DFT results

Q: What does r²SCAN+rVV10 give for Zn2PdRe2TeO14 (P-31c)?
A: The energy of formation is -1.4 eV per atom.

Q: What does HSE06 give for kagome-staircase V$_{2}$Ni$_{3}$O$_{8}$?
A: The volume is 11 Å³ per atom.
When it is measured, the volume is 10.65 Å³/atom (diffraction).

Task: estimate the r2SCAN result for Ag$_{2}$GeS$_{3}$ (Cmc2$_{1}$).
Answer: density 4.76 g/cm³, energy above competing phases 5 meV/atom and cohesive energy 3.38 eV/atom
In the lab, it shows a density of 4.82 g/cm³ (orthorhombic, experimental).

Task: estimate the the study of doping limits (r²SCAN+rVV10, against HSE06's band edges) result for WSeS (P-6m2).
Answer: p-type doping limit above the valence-band top -1.96 eV and n-type doping limit below the conduction-band bottom -1.40 eV

Task: estimate the r2SCAN result for TcTa$_{3}$ThY$_{11}$O$_{28}$ (P2).
Answer: volume 13 Å³ per atom

Q: What does r2SCAN give for a neutral nitrogen vacancy (VN) in Ca$_{14}$NaB$_{5}$N$_{15}$ (P4/m) (N-rich)?
A: The defect formation energy is -1.1 eV.

Q: What does HSE06 give for Ti$_{2}$Sr$_{3}$BaO$_{8}$ (Amm2)?
A: The computed band gap is 3.5 eV.

Q: What does r2SCAN give for Sn$_{3}$Zr$_{9}$C$_{8}$ (R-3m)?
A: The shear modulus is 115 GPa and the Young's modulus is 283 GPa.

Q: What does r²SCAN+U give for CrCaBa$_{2}$O$_{6}$ (Cmc2$_{1}$)?
A: The volume is 20 Å³ per atom.

Q: What does r2SCAN give for the (311) Cu$_{2}$Na$_{4}$Te$_{2}$S surface (Cmcm)?
A: The surface energy is 0.1 J/m².

Task: estimate the rev-vdW-DF2 result for NbTeSe (P2$_{1}$/m).
Answer: density 6.92 g/cm³, energy above competing phases 30 meV/atom and states at Fermi level 0.59 per eV per atom

Q: What does r2SCAN give for the (100) Al$_{9}$Mg$_{7}$Sr$_{2}$BaCsN$_{16}$ surface (P1) (remark: may be polar)?
A: The surface energy is 1.4 J/m².